{"formula": "rhombohedral Co3Sn2S2", "sg": "No. 166", "experiment": "a = 5.375, c = 13.189 Å (powder XRD)", "xc": "GGA-PBEsol", "lattice parameter a [angstrom]": 5.291, "lattice constant c [angstrom]": 12.98}
{"formula": "ordered AlTe0.5Se0.5", "case": "mercury dopant on an aluminum site (next to 1 Al and 3 Te) in a sheet, 1 in every 18 substituted", "xc": "GGA-PBE", "lattice parameter a [angstrom]": 3.923, "z_max − z_min of the atomic positions [angstrom]": 5.353, "⟨d⟩ from the doped site to its 4 NNs [angstrom]": 2.848, "relative variation of the area per atom [%]": -1.477}
{"formula": "face-centered cubic Ti", "experiment": "Ti (fcc, Fm-3m): a = 4.02 Å (film, nanostructure, nanocrystalline, initial growth stage, ion-beam sputtered); Ti (phase not stated): density 4.51 g/cm³ (one of several solid forms)", "xc": "GGA-PBEsol", "lattice parameter a [angstrom]": 4.056, "mass per unit volume [g cm⁻³]": 4.764, "mean distance to the closest neighbouring atom [angstrom]": 2.868, "shortest interatomic distance [angstrom]": 2.868}
{"formula": "PtPdSi2", "sg": "Pmc21", "case": "As substituting for Si (next to 4 Pd, 2 Pt and 2 Si), under +2.4% of biaxial strain in the (010) plane (on the ordered crystal's own axes), 6.25% As", "xc": "GGA-PBEsol", "lattice parameter a [angstrom]": 3.616, "unit-cell edge length b [angstrom]": 5.892, "lattice constant c [angstrom]": 5.680, "⟨d⟩ from the doped site to its 8 NNs [angstrom]": 2.680, "volume change per atom [%]": 0.462}
{"formula": "trigonal In2GaAs2Sb", "sg": "No. 156", "xc": "GGA-PBEsol", "lattice parameter a [angstrom]": 4.306, "lattice constant c [angstrom]": 10.62, "mass per unit volume [g cm⁻³]": 5.557, "mean distance to the closest neighbouring atom [angstrom]": 2.613, "shortest interatomic distance [angstrom]": 2.581}
{"formula": "hexagonal NbWSe4", "sg": "No. 187", "case": "biaxially strained by -2.4% in the (0001) plane", "xc": "PBE+D3(BJ)", "lattice parameter a [angstrom]": 3.268, "lattice constant c [angstrom]": 12.77}
{"formula": "C14 Mg2Y", "sg": "P63/mmc", "experiment": "a = 6.037, c = 9.752 Å (diffraction)", "xc": "GGA-PBEsol", "lattice parameter a [angstrom]": 6.002, "lattice constant c [angstrom]": 9.744, "mass per unit volume [g cm⁻³]": 3.004, "mean distance to the closest neighbouring atom [angstrom]": 3.129, "shortest interatomic distance [angstrom]": 2.922}
{"formula": "hexagonal In2S3", "sg": "No. 169", "xc": "GGA-PBEsol", "lattice parameter a [angstrom]": 6.907, "lattice constant c [angstrom]": 18.63}
{"formula": "cubic Li2PdAl", "sg": "No. 216", "experiment": "a = 6.033 Å (diffraction)", "xc": "GGA-PBE", "lattice parameter a [angstrom]": 6.102}
{"formula": "rhombohedral Zn2GaAl3O8", "sg": "No. 166", "xc": "GGA-PBE", "lattice parameter a [angstrom]": 5.810, "lattice constant c [angstrom]": 14.41, "mass per unit volume [g cm⁻³]": 4.843, "mean distance to the closest neighbouring atom [angstrom]": 1.948, "average distance from Al to its 6 nearest neighbors [angstrom]": 1.939}
{"formula": "orthorhombic Ag3Sn", "experiment": "a = 2.99, c = 4.81 Å (on the paper's own axes), density 9.93 g/cm³ (Cu3Ti type (oP8))", "xc": "GGA-PBEsol", "lattice parameter a [angstrom]": 4.787, "unit-cell edge length b [angstrom]": 5.923, "lattice constant c [angstrom]": 5.124, "mass per unit volume [g cm⁻³]": 10.11, "mean distance to the closest neighbouring atom [angstrom]": 2.918, "shortest interatomic distance [angstrom]": 2.910}
{"formula": "trigonal ordered Cd0.5Zn0.5Se", "sg": "No. 156", "case": "tellurium dopant on a selenium site (next to 3 Cd and 1 Zn), 1 in every 18 substituted", "xc": "GGA-PBE", "lattice parameter a [angstrom]": 4.214, "lattice constant c [angstrom]": 6.969, "⟨d⟩ from the doped site to its 4 NNs [angstrom]": 2.731, "volume change per atom [%]": 1.198}